DFT results

| formula | symmetry | case | method | remark | result | lab value |
|---|---|---|---|---|---|---|
| TiSnS₄ | - | freestanding sheet | PBE | - | work function φ 6.42 eV | - |
| Cd₂HgS₂Se | P3m1 | - | PET-MAD-S 1.6 (machine-learned potential) | - | elastic constant C44 12.00 GPa | - |
| Mg2ZnO3 | C2/m | -1% biaxial strain in the (001) plane | rigid-ion Morse (force field) | - | strain energy Es 2.078 meV/atom; mean in-plane normal stress in the tension-positive convention -3.634 GPa | - |
| Al4Se3S | P3m1 | - | r2SCAN | doubtful: it includes the strain energy of another functional's geometry | heat of formation -0.87 eV atom⁻¹ | - |
| cubic perovskite calcium titanium oxide | - | - | GW (G0W0 from PBE) | - | calculated energy band gap 3.30 eV | CaTiO3 (Pnma): band gap 3.5 eV (powder) |
| Ga₄P₂AsSb | Amm2 | - | GFN1-xTB (tight binding) | without LO-TO splitting | highest optical phonon frequency at Γ 299 cm⁻¹ | - |
| bixbyite-type aluminium oxide | - | - | MACE-MPA-0 (machine-learned potential) | - | atomic volume 9.0 Å³/atom | Al2O3 (R-3c): volume 8.50 Å³/atom (diffraction) |
| Ga₇AlN₈ | P4̄m2 | - | GFN1-xTB (tight binding) | - | atomic volume 12.8 Å³/atom | - |
| Cd₂HgZnS₄ | Cm | - | LDA | doubtful: it includes the strain energy of another functional's geometry | heat of formation -0.55 eV atom⁻¹ | - |
| K2NiF4 | I4/mmm | - | SevenNet-l3i5 (machine-learned potential) | - | atomic volume 15.7 Å³/atom | volume 15.06 Å³/atom (diffraction) |
| Rb₃CrF₆ | I4/mmm | - | PBEsol | doubtful | electron effective mass m* 1.20 m_0 | - |
| Sr₂ZrTiO₆ | I4/m | - | MACE-MPA-0+D3(BJ) (machine-learned potential) | - | heat of formation -3.42 eV atom⁻¹ | - |
| strontium hydride fluoride (SrHF) | F4̄3m | (001) in-plane biaxial strain of +1.5% | PBE | - | strain energy Es 2.357 meV/atom; mean in-plane normal stress in the tension-positive convention 1.463 GPa | - |
| ScSbSTe₂ | Cm | - | PET-OMAD-S (machine-learned potential) | - | Voigt–Reuss–Hill shear modulus 16.10 GPa; VRH Young's modulus 39.29 GPa; Poisson's ratio (Hill) 0.220; polycrystalline longitudinal sound velocity 2.869 km/s; polycrystalline shear wave velocity 1.720 km/s; θD from the mean sound velocity 187.2 K | - |
| ScZnTlC₂ | P4̄m2 | lattice parameters set to ScZnInC₂ values | PBE | doubtful | DOS within ~0.2 eV of EF 0.146 states/eV per atom | - |
| cubic perovskite calcium tin oxide | - | - | GW (G0W0 from PBE) | - | calculated lowest direct band-gap energy E_dir 3.862 eV | - |
| Pd₂Ga | P6̄2m | - | PBE | doubtful: it includes the strain energy of another functional's geometry | heat of formation -0.59 eV atom⁻¹ | Pd2Ga (Pnma): formation enthalpy -193.2 kJ/mol (powder, direct synthesis calorimetry) |
| Ba2RuTiO6 | P4/mmm | - | SevenNet-l3i5 (machine-learned potential) | - | B0 156 GPa | - |
| antimony tritelluride (Sb₂Te₃) | R3̄m | under uniaxial strain of +1.5% in the [112̄0] direction | PET-OMAD-S+D3(BJ) (machine-learned potential) | - | atomic volume 29.7 Å³/atom | unstrained Sb2Te3 (R-3m): volume 31.24 Å³/atom (diffraction) |
| Cs2O6IBr | Cm | -2% biaxial strain in the (001) plane | SevenNet-0 (machine-learned potential) | - | atomic volume 21.4 Å³/atom | - |
| W₄Mo₂Ir₃Ag₃ | Pm | - | r2SCAN | - | atomic volume 15.4 Å³/atom | - |
| FePt2 | I4/mmm | on the lattice of FeNi2 | CHGNet 0.3.0 (machine-learned potential) | - | softest optical mode frequency at q = 0 (negative if unstable) 151.8 cm⁻¹ | - |
| SnSi₇ | Pm | - | MACE-MPA-0 (machine-learned potential) | - | heat of formation 0.06 eV atom⁻¹ | - |
| FePt2Ni | P-6m2 | - | PBEsol | - | heat of formation -0.08 eV atom⁻¹ | - |